Computed values

According to HSE06@PBE, tetragonal ordered Cd0.5Zn0.5S (space group P-4m2) (ε_biax = +1.2% in the (001) plane) has a calculated direct gap E_g,dir of 2.528 eV. At the PBEsol level, CsCl-type rhodium aluminide (uniaxially strained by -1.5% along [111], zero transverse strain) shows a calculated band-gap energy of 0.00 eV. At the PBEsol level, zinc-blende ZnS (at 3 GPa) shows an orientation-averaged phonon thermal conductivity at room temperature of 45.35 W m⁻¹ K⁻¹ and a κ_l,avg (300 K, no isotope scattering) of 54.38 W m⁻¹ K⁻¹. When ZnS (cubic, F-43m) is measured, the thermal conductivity is 27 W/(m K) (single crystal, undoped). According to WC, Ag2PtCl6 (space group Fm-3m) has a calculated direct gap E_g,dir of 1.068 eV. According to GW (G₀W₀@PBE), tetragonal BeLiP (space group P4/nmm) has a calculated direct gap E_g,dir of 2.322 eV. According to LDA, rhombohedral ordered Sc0.5In0.5N (space group R3m) (at 5 GPa) has a m_h* (harmonic average over directions) of 0.942 m_e. According to WC, Ca2PCl (space group R-3m) has an electron effective mass m* of 0.46 m_e. According to LDA, stishovite (silicon(IV) oxide) (space group P4_2/mnm) has a calculated band-gap energy of 5.69 eV. When it is measured, the optical gap is 8.75 eV (single crystal, 290 K, optical absorption threshold).